Calculated properties

Q: What does HSE06+D3(BJ) give for NbSeSH [R3m, no. 160] (2/2 superlattice)?
A: The shear modulus (Hill average) is 50.06 GPa, the Young's modulus (Hill average) is 121.8 GPa, the elastic constant C11 is 253.8 GPa, the elastic constant C12 is 70.72 GPa, the elastic constant C13 is 13.86 GPa and the elastic constant C33 is 73.74 GPa.

Q: What does DFT (PBEsol) give for MnCu4ZnIn2 [P4/mmm, no. 123]?
A: The density of states within about 0.4 eV of the Fermi level is 0.368 states/eV per atom, the spin polarisation near the Fermi level is -22.81 % and the largest spin moment on one atom is 3.493 μB.

Task: estimate the MACE-MPA-0 (machine-learned potential) result for Fe3Pd4Ni [I4/mmm, no. 139].
Answer: shear modulus (Hill average) 75.38 GPa, Young's modulus (Hill average) 197.3 GPa, elastic constant C11 237.5 GPa, elastic constant C12 139.7 GPa, elastic constant C13 141.3 GPa and elastic constant C33 225.8 GPa

Task: estimate the r2SCAN meta-GGA result for Ti2Pd2SiGe [P2_1/m, no. 11] (2/2 superlattice).
Answer: formation energy -0.81 eV/atom

Task: estimate the r2SCAN meta-GGA result for TiCr2 [Fd-3m].
Answer: Poisson's ratio (Hill average) 0.334, longitudinal speed of sound in a polycrystal 7.080 km/s, transverse speed of sound in a polycrystal 3.533 km/s and elastic Debye temperature 499.0 K

Q: What does PET-MAD-S 1.6+D3(BJ) (machine-learned potential) give for SiGeS4 [P2_1, no. 4]?
A: The volume is 23.7 Å³/atom.

Task: estimate the DFT (PBEsol) result for TaCoNiAl [F-43m, no. 216] (1/1 superlattice).
Answer: volume 12.8 Å³/atom

Task: estimate the DFT (PBEsol) result for Hf2SiGeO8 [I-4m2] (1 + 1 superlattice).
Answer: formation energy -3.01 eV/atom

Q: What does HSE06 hybrid DFT give for Co3Ni3Pt2 [Pmmn, no. 59] (2/2 superlattice)?
A: The density of states within about 0.4 eV of the Fermi level is 0.337 states/eV per atom, the spin polarisation near the Fermi level is -40.39 % and the largest spin moment on one atom is 2.218 μB.

Q: What does HSE06 hybrid DFT give for HfBi2 [P4/nmm, no. 129]?
A: The density of states within about 0.4 eV of the Fermi level is 0.314 states/eV per atom, the shear modulus (Hill average) is 34.05 GPa, the Young's modulus (Hill average) is 89.61 GPa, the elastic constant C11 is 115.3 GPa, the elastic constant C12 is 85.91 GPa and the elastic constant C13 is 42.91 GPa.

Task: estimate the WC result for LaRuIrAsSi [P4mm, no. 99] (1/1 superlattice).
Answer: reflectance at 589 nm 46.44 %, refractive index at 589 nm 3.459, extinction coefficient at 589 nm 2.439, refractive index at 193 nm 2.056 and extinction coefficient at 193 nm 2.148

Q: What does HSE06 hybrid DFT give for VMoB3 [Amm2, no. 38] (1/1 superlattice)?
A: The density of states within about 0.4 eV of the Fermi level is 0.281 states/eV per atom.

Q: What does r2SCAN meta-GGA give for Ti4GeC2P [P-6m2, no. 187]?
A: The density of states within about 0.4 eV of the Fermi level is 0.384 states/eV per atom.

Task: estimate the DFT-LDA result for CaMg2Se3 [P-3m1, no. 164] (remark: doubtful: it includes the strain energy of another functional's geometry).
Answer: formation energy -1.62 eV/atom

Task: estimate the SevenNet-0 (machine-learned potential) result for LaYTa2O8 [P2, no. 3] (1/1 superlattice).
Answer: volume 13.4 Å³/atom

Task: estimate the r2SCAN meta-GGA result for Nb2Cr3Co [R-3m, no. 166] (remark: doubtful: it includes the strain energy of another functional's geometry).
Answer: formation energy 0.14 eV/atom

Task: estimate the r2SCAN meta-GGA result for Pt10CdIn [Cmmm, no. 65] (1/1 superlattice).
Answer: density 18.97 g/cm³, mean distance to the nearest neighbour 2.789 Å, lattice constant a 4.015 Å, lattice constant b 12.05 Å, lattice constant c 7.885 Å and mean distance from In to its 12 nearest neighbours 2.825 Å

Task: estimate the r2SCAN meta-GGA result for Y4PTeSe2 [P2/m, no. 10].
Answer: density 5.558 g/cm³, mean distance to the nearest neighbour 2.855 Å, lattice constant a 7.106 Å, lattice constant b 4.108 Å, lattice constant c 7.284 Å and β of the conventional cell 109.2 °

Q: What does HSE06 hybrid DFT give for TlAlPAs [Pmm2]?
A: The theoretical band gap is 0.77 eV.

Q: What does HSEsol give for MnCoGe [P63/mmc]?
A: The density of states within about 0.4 eV of the Fermi level is 0.241 states/eV per atom, the spin polarisation near the Fermi level is -2.51 % and the largest spin moment on one atom is 3.754 μB.
Measurements on it find an ordered moment of 2.4 μB (hexagonal Ni2In-type, for Mn, NMR).

Task: estimate the r2SCAN meta-GGA result for MgSnPAs [Cc, no. 9].
Answer: hole mass (harmonic mean over directions) 0.254 m_e

Task: estimate the HSE06 hybrid DFT result for Na2Sr2ZnHgBi2 [P-4m2, no. 115] (2/2 superlattice).
Answer: theoretical band gap 0.52 eV

Q: What does MACE-MPA-0+D3(BJ) (machine-learned potential) give for GeSe2 [P21/c]?
A: The volume is 26.8 Å³/atom.

Task: estimate the HSE06 hybrid DFT result for manganese diboride (MnB2) [P6/mmm, no. 191] (remark: not the ground state).
Answer: density of states within about 0.4 eV of the Fermi level 0.247 states/eV per atom, spin polarisation near the Fermi level 49.83 % and largest spin moment on one atom 2.999 μB
As measured, it has an ordered moment of 2.6 μB (powder, for Mn, neutron diffraction).

Q: What does BEEF-vdW give for Zr3Ta3AlIr [R3, no. 146] (1/1 superlattice)?
A: The theoretical band gap is 0.00 eV.

Q: What does DFT-LDA give for SnGe4C [Cm, no. 8] (remark: doubtful: it includes the strain energy of another functional's geometry)?
A: The formation energy is 0.39 eV/atom.

Q: What does r2SCAN meta-GGA give for TaMo2 [Fd-3m, no. 227]?
A: The formation energy is 0.04 eV/atom.

Task: estimate the DD-RSH-CAM result for AgGaS2 [P3m1].
Answer: theoretical band gap 2.07 eV
Experiment gives AgGaS2 (I-42d) a band gap of 2.64 eV (300 K, direct, absorption).

Q: What does PET-MAD-S 1.6 (machine-learned potential) give for HfSnPb [Amm2, no. 38] (1/1 superlattice)?
A: The elastic Debye temperature is 169.7 K.

Q: What does DFT (PBEsol) give for Ca2LaScCu2Se6 [Pm, no. 6] (1/1 superlattice)?
A: The formation energy is -1.47 eV/atom.

Task: estimate the SevenNet-0+D3(BJ) (machine-learned potential) result for Rb2LaReN4 [I-4, no. 82].
Answer: volume 20.6 Å³/atom

Q: What does SG4 give for Mg2Cd4AlGa [Amm2] (1 + 1 superlattice) (remark: doubtful: it includes the strain energy of another functional's geometry)?
A: The formation energy is -0.01 eV/atom.